Computed values

formula; symmetry; case; theory; V/N [Å³/atom]; experiment
geikielite (MgTiO3); R-3; -1.5% uniaxial strain along [0001]; r2SCAN; 10.1; unstrained MgTiO3 (R-3): volume = 10.25 Å³/atom (diffraction)